When MgCaGe (P-62m, hexagonal) ([0001] axis strained uniaxially by +2.4%) is calculated with r²SCAN, the volume is 23 Å³ per atom.
We ran MACE-MPA-0 (machine-learned potential) on Ni3CoSn3 (Cm) and found that its volume is 17 Å³ per atom.
We ran rigid-ion Morse (force field) on Zr3GeO8 (I-42m, tetragonal) ([001] axis strained uniaxially by -1.6%) and found that its volume is 11 Å³ per atom. In experiments on unstrained Zr3GeO8 (I-42m), the volume is 10.91 Å³/atom (diffraction).
We ran SevenNet-l3i5 (machine-learned potential) on Cu2UP2 (P-3m1, trigonal) and found that its volume is 17 Å³ per atom.
When BaGeAs2O8 (C2/m, monoclinic) (under biaxial strain of +0.8% in the (001) plane) is calculated with GGA-PBEsol, the volume is 14 Å³ per atom.
When CrZr4CN4 (Imm2, orthorhombic) is calculated with MACE-MPA-0 (machine-learned potential), the volume is 12 Å³ per atom.
We ran AM05 on Pd3V (Pm-3m, cubic) (under biaxial strain of +1% in the (001) plane) and found that its volume is 14 Å³ per atom. In the lab, unstrained Pd3V (I4/mmm) shows a volume of 14.34 Å³/atom (diffraction).
When Sn4Au4YLa3 (C2/m, monoclinic) is calculated with GGA-PBEsol, the volume is 25 Å³ per atom.
When HfV2C2 (C2/m) (C2/m order) is calculated with PET-OMAD-S (machine-learned potential), the volume is 12 Å³ per atom.
When CrV2Te6 (C2/m, monoclinic) is calculated with r2SCAN+rVV10, the volume is 26 Å³ per atom.
When ω-titanium is calculated with LDA, the volume is 16 Å³ per atom. Experiment gives Ti (P63/mmc) a volume of 17.66 Å³/atom (diffraction).
When V2AgScO7 (C2, monoclinic) is calculated with PET-OMat-S (machine-learned potential), the volume is 14 Å³ per atom.
We ran SevenNet-l3i5 (machine-learned potential) on MgTiBr6 (R-3) and found that its volume is 29 Å³ per atom.
When SmIr3B (Pm-3m) is calculated with r²SCAN, the volume is 15 Å³ per atom.
When Hg5ZnS3Se3 (P3m1) is calculated with PBEsol+D3, the volume is 25 Å³ per atom.
When Ta2FeGaO8 (Cm, monoclinic) is calculated with r²SCAN, the volume is 13 Å³ per atom.
When calcium orthostannate (I4/mmm, tetragonal) is calculated with GGA-PBEsol, the volume is 14 Å³ per atom. As measured, Ca2SnO4 (Pbam) has a volume of 13.02 Å³/atom (diffraction).
When MgAu3Mn (P2_1/m, monoclinic) is calculated with GGA-PBEsol, the volume is 16 Å³ per atom.
We ran r²SCAN on BiCuO2 (Pma2, orthorhombic) and found that its volume is 17 Å³ per atom.
We ran r²SCAN on AlInNAs (Pmm2, orthorhombic) and found that its volume is 18 Å³ per atom.
When Ga6Ta5 (Cmmm, orthorhombic) (at a pressure of 5 GPa) is calculated with r²SCAN, the volume is 16 Å³ per atom.
When Y3Ba7O2 (Cmmm, orthorhombic) is calculated with GGA-PBEsol, the volume is 35 Å³ per atom.
We ran SevenNet-l3i5 (machine-learned potential) on HgPb5S3Te3 (P3m1, trigonal) and found that its volume is 30 Å³ per atom.
When Al4Co8WNb3 (Pm-3m, cubic) is calculated with GGA-PBEsol, the volume is 13 Å³ per atom.
When NiPt2Ta (I4/mmm, tetragonal) is calculated with EAM (force field) (remark: doubtful: it relaxed to a cell whose proportions differ from the given one's by over 8%), the volume is 14 Å³ per atom.
When Lu6TeO12 (R-3, rhombohedral) is calculated with PET-OMat-S (machine-learned potential), the volume is 13 Å³ per atom.
When gamma-molybdenum monocarbide (P-6m2, hexagonal) is calculated with LDA, the volume is 10 Å³ per atom.
We ran HSE on Cu2GeSn3O6 (Cm, monoclinic) and found that its volume is 16 Å³ per atom.
We ran GGA-PBEsol on AgAuCu2In8 (I4/mmm) and found that its volume is 22 Å³ per atom.
When V6Cr2Mo3In (Immm) (at 6 GPa) is calculated with CHGNet 0.3.0 (machine-learned potential), the volume is 14 Å³ per atom.
We ran GGA-PBEsol on Na2LiMnH6 (P-3m1) and found that its volume is 11 Å³ per atom.
We ran r2SCAN+D4 on tetraphosphorus nonasulfide (P2_1/c, monoclinic) ([100] axis strained uniaxially by +1%) and found that its volume is 25 Å³ per atom. Experiment gives unstrained P4S9 (P21/c) a volume of 25.03 Å³/atom (diffraction).